DFT results

Compound, Space group, Case, Theory, Remark, Result, expt.
LiMg, "P6̄m2, No. 187", +1.5% (101̄0) biaxial strain, MEAM (force field), doubtful, E_strain -2.264 meV per atom; mean in-plane stress σ∥ (positive = tensile) -0.784 GPa, -
ordered AlP₀.₇₅As₀.₂₅, "Amm2, No. 38", constrained to the Al₄P₃Sb lattice, r²SCAN, -, theoretical Eg (direct) 1.893 eV, -
Sr2MgReO6, Fm-3m, -, PBEsol, -, net magnetic moment μ 0.07 μB/atom, -
zinc metasilicate (ZnSiO₃), "C2/m, No. 12", under uniaxial strain of -0.75% in the [010] direction, PBEsol, -, conduction-band effective mass 0.33 m_0, -
InGa5Al2As8, Cm, -, PET-MAD-S 1.6 (machine-learned potential), -, atomic volume 23.5 A^3/atom, -
IrNiGe₂, "P2₁/m, No. 11", -, vdW-DF-cx, -, ΔEf -0.26 eV atom⁻¹, -
cobalt(II) selenide (CoSe), "P6₃/mmc, No. 194", -, PBEsol, -, D_calc 8.244 g/cm^3; average nearest-neighbor distance 2.412 angstrom; unit cell dimension a 3.545 angstrom; c-axis length 5.104 angstrom; average of the 8 shortest interatomic distances from the Co site 2.447 angstrom, "density = 7.65 g/cm³ (hexagonal, 298 K), a = 3.62 Å (hP4)"
Ge2SnTiO6, P4/mmm, -, PBE, -, theoretical Eg (direct) 1.817 eV, -
nickel dichloride (NiCl₂), -, "free-standing 2D crystal, constrained to the ZnCl₂ lattice", PBEsol, -, valence band maximum below the vacuum level 6.54 eV, -
ordered Mg₀.₂Zn₀.₈S₀.₈Se₀.₂, "R3m, No. 160", +2.4% (0001) biaxial strain, PBEsol, -, conduction-band effective mass 0.16 m_0, -
Ta5As6, P63/mcm, -, PW91, -, theoretical band gap 0.00 eV, -
ScGaO₃, "C2/m, No. 12", -, PBE, -, conduction-band effective mass 0.45 m_0, -
Mo₃SnS₄Se₄, "Pmm2, No. 25", -1.5% (010) biaxial strain, LDA, -, DOS within ~0.4 eV of EF 0.242 states/eV per atom, -
palladium(II) selenide (PdSe), "P4₂/m, No. 84", -, PBEsol, -, B0 111 GPa, -
CSi₃, "P3m1, No. 156", under uniaxial strain of -0.5% in the [0001] direction, PET-OMAD-S (machine-learned potential), -, atomic volume 14.5 A^3/atom, -
wurtzite Si₀.₅Ge₀.₅, -, -, r²SCAN, -, VRH shear modulus G 63.50 GPa; modulus of elasticity (Hill average) 152.9 GPa; ΔE relative to I4̄m2 21.75 meV per atom; Poisson's ratio (Hill) 0.204; Vickers hardness HV from an empirical formula 9.589 GPa, -
4H-silicon carbide, -, "+1% biaxial strain parallel to (101̄0), zero out-of-plane strain", PBEsol, -, lowest zone-centre optic mode frequency (negative when imaginary) 187.8 cm-1; average electronic part of the relative permittivity 7.266, "unstrained SiC (4H, P63mc): electronic permittivity = 6.78 (along c)"
ordered Sn₀.₅Ge₀.₅S₁.₅Se₀.₅, "P1, No. 1", +3% (001) biaxial strain, SevenNet-l3i5 (machine-learned potential), -, atomic volume 30.3 A^3/atom, -
diamond-cubic germanium, "Fd3̄m, No. 227", at 3 GPa, Tersoff (force field), -, atomic volume 21.8 A^3/atom, "Ge (Fd-3m) at ambient pressure: volume = 22.64 Å³/atom (298 K, diffraction)"
BaGaBO₃H₂, "P6₃/m, No. 176", constrained to the BaGaBO₃F₂ lattice, PBEsol, -, direction-averaged hole mass mh (harmonic mean) 1.614 m_0, -
rock salt sodium fluoride, -, -, PBE+SOC, without LO-TO splitting, highest phonon wavenumber at q = 0 (without LO–TO splitting) 236 cm-1, highest zone-centre phonon = 250.5 cm⁻¹
W₂MoS₉, "Cmmm, No. 65", -, PET-OMAD-S (machine-learned potential), without LO-TO splitting, highest phonon wavenumber at q = 0 (without LO–TO splitting) 453 cm-1, -
C14 ScOs₂, -, under uniaxial strain of +1% in the [11̄00] direction, r²SCAN, "doubtful: the k-mesh, or the interpolation on it, may be too coarse", unit cell dimension a 5.201 angstrom; c-axis length 8.553 angstrom, "unstrained ScOs2 (C14, P63/mmc): a = 5.179, c = 8.484 Å"
zinc(II) selenide (ZnSe), "F4̄3m, No. 216", constrained to the ZnS lattice, PET-OMAD-S (machine-learned potential), -, VRH shear modulus G 23.80 GPa; modulus of elasticity (Hill average) 67.05 GPa; elastic stiffness coefficient c11 139.4 GPa; elastic stiffness coefficient c12 114.2 GPa; elastic stiffness coefficient c44 36.34 GPa, "unstrained ZnSe (F-43m): shear modulus = 29.1 GPa, Young's modulus = 70.3 GPa, C44 = 44.1 GPa (298 K); unstrained ZnSe (cubic, F-43m): C11 = 80.96 GPa (single crystal, 298 K, constant E); unstrained ZnSe (sphalerite, F-43m): C12 = 49 GPa (single crystal)"